DFT results

Formula & Space group & System & Method & Calculated band gap [eV] & lab value \\
\hline
In5Te2Se2S & R3m & (11-20) surface, 8.3 Å film & HSE & 0.00 & - \\
RuMnCaSi2 & I-4m2, #119 & - & BEEF-vdW & 0.00 & - \\
CdZnAs2O7 & P1, #1 & - & r²SCAN0 & 4.96 & - \\
GeSi2O6 & C2/c & - & r²SCAN & 5.42 & - \\
NbZr2Hf2N5 & Imm2, #44 & (010) surface, d_slab = 6.8 Å & HSE & 0.00 & - \\
NiIr4Ru4 & I4/mmm, #139 & - & HSE & 0.00 & - \\
Ga2Y2Se & R-3m, #166 & - & GGA-PBEsol & 0.00 & - \\
GaAl2B3N6 & P31m, #157 & - & HSE06@PBE & 5.35 & - \\
AuPtW & P4/nmm, #129 & (100) surface, d_slab = 6.9 Å & BLYP & 0.00 & - \\
PtRh3 & P63/mmc, #194 & (0001) surface, d_slab = 4.4 Å & GGA-PBEsol & 0.00 & - \\
Nb4V2C3 & P31m & (10-10) surface, 13.7 Å film & r²SCAN & 0.00 & - \\
BiSb2GaTe6 & P1 & sheet, 2 layers & rVV10 & 0.44 & - \\
V3PtN & C2/m & (100) surface, 17.6 Å film & rev-vdW-DF2 & 0.00 & - \\
In2Ga2P3As & Cmm2, #35 & - & HSEsol & 1.49 & - \\
Co5Mn & P4/mmm, #123 & (101) surface, d_slab = 4.7 Å & HSE & 0.00 & - \\
NbZrHf2N4 & P-6m2, #187 & (11-20) surface, d_slab = 6.2 Å & GGA-PBEsol & 0.00 & - \\
Ag3K3As2 & R-3m, #166 & - & PBEsol+D3(BJ) & 1.17 & - \\
SnAg8 & I4/mmm, #139 & (001) surface, d_slab = 4.1 Å & HSE & 0.00 & - \\
IrPTe & - & (100) surface slab, thickness ≈ 10 Å, indices referred to the ordered cell, Se substituted for the outermost Te & r²SCAN & 0.00 & - \\
TiWSi2C4 & P3m1, #156 & (11-20) surface, d_slab = 4.7 Å & HSE & 0.00 & - \\
PbTe & P63/mmc, #194 & - & HSE & 0.42 & PbTe (phase not stated): band gap = 0.3 eV (298 K, from conductivity slope or optical absorption edge, not stated which) \\
TaZn2N3 & Cmc21, #36 & (100) surface, d_slab = 14.6 Å & HSE & 3.45 & TaZn2N3 (alloy, P63mc): band gap = 2.4 eV (film, UV-Vis absorption) \\
CoRh2Te4 & - & (001) film, about 12 Å thick (on the ordered crystal's own axes), with S for the outermost Te & HSE & 0.00 & - \\
CuAuZr & - & (100) surface slab, approximately 8 Å thick, with Ti on the outermost Au sites & HSE & 0.00 & - \\
Cd2ZnWO6 & P21/c & (010) surface, 11.0 Å film & HSE12 & 4.28 & - \\
GaAl2AsSb2 & I-4m2 & - & r²SCAN+D3(BJ)-ATM & 0.80 & - \\
In2Sr2O5 & - & (100) surface slab, thickness ≈ 14 Å, indices referred to the ordered cell, Pb substituted for the outermost Sr & HISS & 3.64 & - \\
MoWS3Se & Pm, #6 & - & PBE0@PBE & 2.11 & - \\
Pt4SeS3 & Pm-3m, #221 & - & GGA-PBEsol & 0.00 & - \\
Cu2Ag3 & P4/nmm, #129 & (101) surface, d_slab = 5.6 Å & HSE12 & 0.00 & - \\
KPbF2Br & Cmcm & (110) surface, 10.8 Å film & N12-SX & 4.97 & - \\
Y2SSe2 & C2/m, #12 & - & PBEsol0 & 2.85 & - \\